DFT results

Experimentally, MgTe (F-43m) has a band gap of 3.6 eV.
Task: estimate the G0W0 with spin-orbit coupling result for B3 MgTe.
Answer: calculated band gap 3.87 eV

Task: estimate the hybrid DFT (HSE06) result for Na₂MgSnS₄ in P2/m.
Answer: calculated band gap 1.63 eV

Task: estimate the G0W0 with spin-orbit coupling result for AgZn₂GaTe₄ in Cm.
Answer: calculated band gap 0.54 eV

Task: estimate the DFT (r2SCAN) result for Pb11Ta5O26 in C2/m.
Answer: calculated band gap 0.00 eV

Task: estimate the hybrid DFT (HSE06) result for KAlTiO₄ in P31c.
Answer: calculated band gap 6.01 eV

In experiments on ZnSe0.5Te0.5 (alloy, F-43m), the band gap is 2.12 eV.
Task: estimate the G0W0 with spin-orbit coupling result for Zn₂TeSe in R3m.
Answer: calculated band gap 1.63 eV

Task: estimate the r2SCANh result for CdIn₂SnAs₄ in I4̄2m.
Answer: calculated band gap 0.44 eV

Q: What does hybrid DFT (HSE06) give for sulvanite-type Cu₃NbTe₄?
A: The calculated band gap is 1.52 eV.